## CdHfO3 [C2/m]
PBEsol results
formation energy from the elements: -2.46 eV per atom

## TiOBr (titanium(III) oxybromide) [Pmmn]
rev-vdW-DF2 results
lattice constant a: 3.365 Å
b-axis lattice constant: 4.020 Å
length of lattice vector c: 7.961 Å
crystal density: 4.434 g cm⁻³
mean NN distance: 2.201 Å
mean interlayer spacing ⟨d⟩: 7.961 Å
experimental value: a = 3.487, b = 3.787, c = 8.529 Å (diffraction, on the paper's own axes), density 4.24 g/cm³ (orthorhombic, X-ray diffraction)

## NaCl-type thorium monoantimonide, (0 0 1) surface plane, 15.7 Å slab
r²SCAN+rVV10 results
E_surf: 0.82 J/m²

## Ta4C3N [Fmm2]
PBEsol results
average volume per atom: 11.1 Å³/atom